Computed values

crystal; symmetry; case; theory; remark; result; measured
Cd₄S₃Se; Pm; sheared by +1.5% between the [100] and [001] axes; PBEsol; -; "hole mass (harmonic mean over directions) 0.274 m_e; energy relative to the unstrained cell 0.263 meV/atom; shear stress 0.214 GPa"; -
CaGaAlSe₃Te; P1; -; N12; -; hole mass (harmonic mean over directions) 0.774 m_e; -
Zn2SbNi3O8; R-3m; -; HSE06; not the ground state; calculated band gap 0.0 eV; -
HfV₂In; P4/mmm; -; PBEsol; "not the ground state; doubtful"; lowest optical phonon at the zone centre (negative if imaginary) 68.49 cm⁻¹; -
FePt6Ni; P4/mmm; -; WC; -; net moment 0.6 μB/atom; -
Ta₃NiO₈; Cm; -; r2SCAN+rVV10; -; net moment 0.2 μB/atom; -
CdPb₄Te₅; I4/mmm; -; LDA; -; energy of formation -0.3 eV/atom; -
W8Pt; I4/mmm; at 12 GPa; r²SCAN; -; density of states within about 0.2 eV of the Fermi level 0.723 states/eV per atom; -
Ca3Ti2O7; Cmc21; +1.5% biaxial strain in the (001) plane, other dimensions held; r²SCAN; -; "mean distance to the nearest neighbour 2.052 Å; shortest distance from O to its first shell of neighbours 1.932 Å; longest distance from O to its first shell of neighbours 2.022 Å"; -
V₂TiReS₈; Pmm2; Pmm2 chemical order, 0% hetero-pairs; BEEF-vdW; -; net moment 0.2 μB/atom; -
GeSnPAs; I2₁2₁2₁; -; PBEsol; -; energy of formation 0.1 eV/atom; -
Zr2Ir2Al3Ga; Cm; -; r²SCAN; -; "lattice constant a 9.720 Å; lattice constant b 4.178 Å; lattice constant c 6.660 Å; density 8.810 g/cm³; mean distance to the nearest neighbour 2.575 Å; β of the conventional cell 90.26 °"; -
MgZn₅S₄Se₂; P3m1; under 3 GPa pressure; DD-r2SCANH; -; calculated band gap 3.4 eV; -
antiperovskite Co₄N; -; +2.25% (001) biaxial strain, out-of-plane dimension fixed; PBEsol+DMFT; -; "largest lasting moment of a d shell in the paramagnet 1.779 μB; largest instantaneous moment of a d shell 1.939 μB"; -
Ga₂AlP₃; Cm; under 2 GPa pressure; r²SCAN; -; hole mass (harmonic mean over directions) 0.337 m_e; -
B1 ZnSe; -; -; PBEsol; -; volume 18 Å³/atom; ZnSe (F-43m): volume = 22.55 Å³/atom (diffraction)